DFT results

CuRb2Cs3SbAs (space group R3m); LC-ωPBE; calculated smallest direct gap: 6.064 eV
AlB2N2As (space group Fmm2); HSE06; calculated smallest direct gap: 1.896 eV
Se (elemental selenium) (space group Cmcm); DSH; calculated smallest direct gap: 1.929 eV; median energy of the optical transitions: 3.713 eV [lab value: Se (P3221): smallest direct gap = 1.95 eV (at an unstated temperature)]
Sb2SeS2, two-dimensional structure, ε_biax = +3% in plane; HSE06@PBE; calculated smallest direct gap: 1.660 eV
Au4Li3NaBr8 (space group R-3m); r²SCANh; calculated smallest direct gap: 3.904 eV
Al5Ga3As8 (space group Cm), +1.5% uniaxial deformation along [001]; GGA-PBEsol; calculated smallest direct gap: 0.883 eV
Ir8Te5S7 (space group P1), +2.4% biaxial strain in the (001) plane; HSE06; calculated smallest direct gap: 0.535 eV; median energy of the optical transitions: 2.847 eV
PdCs2S2 (space group Cmc21), biaxial ε∥ = -2.4%, (100) plane; HSE06; calculated smallest direct gap: 2.509 eV; energy relative to the unstrained cell: 7.877 meV/atom; mean in-plane stress, positive in tension: -1.740 GPa
SnHgCu2Se2S2 (space group Fmm2); r²SCAN (remark: doubtful: the gap is so narrow that the bands may be crossed or inverted); calculated smallest direct gap: 0.066 eV
CuAu-ordered Ga2PAs, biaxial ε∥ = +2%, (001) plane; HSE06@PBE; calculated smallest direct gap: 1.605 eV [lab value: GaP0.5As0.5 (alloy, F-43m): smallest direct gap = 2.04 eV (polycrystal, 1e+17 carriers per cm³, 300 K, electroreflectance)]
hexagonal yttrium(III) oxide (space group P-3m1), -3.6% uniaxial deformation along [1-100]; PBEsol0; calculated smallest direct gap: 6.629 eV [lab value: unstrained Y2O3 (Ia-3): band gap = 5.6 eV (approximate)]
CdNb2O6 (cadmium metaniobate) (space group C2/m); HSE06; calculated smallest direct gap: 4.826 eV; median energy of the optical transitions: 8.869 eV
Rb2CdGeTe4 (space group I-42m); r²SCAN; calculated smallest direct gap: 1.146 eV
Zn3CdS4 (space group P-4m2); HSE06; calculated smallest direct gap: 2.980 eV [lab value: Cd0.25Zn0.75S (alloy, P63mc): band gap = 3.2 eV (film, optical absorption)]
FeSbTe (space group P21/c); HSE06; calculated smallest direct gap: 1.079 eV; hole mass (harmonic mean over directions): 0.434 m_e
C36H32O4 (space group P-1), pressurized to 1 GPa; PBEsol0; calculated smallest direct gap: 4.910 eV